DFT results

Formula, Space group, Functional, Result, lab value
cesium iodate, R3m, revPBE, unit cell dimension a 6.955 Å; lattice constant c 9.156 Å, "a = 6.605, c = 8.087 Å (296 K, diffraction)"
cubic copper nitride, -, DFT (PBEsol), unit cell dimension a 3.765 Å, a = 3.82 Å (anti-ReO3)
alpha-cadmium arsenide, I41/acd, DFT (PBE), unit cell dimension a 12.871 Å; lattice constant c 25.953 Å, "a = 12.67, c = 25.48 Å (α, body-centered tetragonal, single crystal, X-ray Weissenberg photographs)"
Sc5 Si3, P63/mcm, HSEsol, unit cell dimension a 7.819 Å; lattice constant c 5.772 Å, "a = 7.861, c = 5.812 Å (Mn5Si3 type)"
Bi4 Pb7 Se13, C2/m, hybrid DFT (HSE06), unit cell dimension a 14.145 Å; unit-cell parameter b 4.240 Å; lattice constant c 23.890 Å; unit cell parameter beta 96.75 °, "a = 13.991, b = 4.262, c = 23.432 Å (300 K, on the paper's own axes)"
eta-AuSn4, Ccce, HSE06+D3, unit cell dimension a 6.456 Å; unit-cell parameter b 11.572 Å; lattice constant c 6.412 Å, "a = 6.516 Å (298 K, Bond X-ray diffractometry, on the paper's own axes)"
tetragonal lanthanum dicarbide, I4/mmm, revTPSS, unit cell dimension a 3.924 Å; lattice constant c 6.591 Å, "a = 3.94, c = 6.572 Å (body-centred tetragonal)"
Gd3Ga5O12 garnet, -, optB86b-vdW, unit cell dimension a 12.426 Å, "a = 12.383 Å (cubic, single crystal)"
silver, -, vdW-DF3-opt2, unit cell dimension a 4.096 Å, a = 4.09 Å (fcc)
sodium triborate, P21/c, hybrid DFT (HSE06), unit cell dimension a 9.021 Å; unit-cell parameter b 11.023 Å; lattice constant c 12.092 Å; unit cell parameter beta 90.83 °, -
wurtzite-stannite Cu2CdSiS4, -, optB86b-vdW, unit cell dimension a 7.618 Å; unit-cell parameter b 6.444 Å; lattice constant c 6.255 Å, "a = 7.6, b = 6.48, c = 6.25 Å (diffraction, on the paper's own axes)"
Pd2Al, Pnma, RPBE, unit cell dimension a 5.518 Å; unit-cell parameter b 4.139 Å; lattice constant c 7.916 Å, -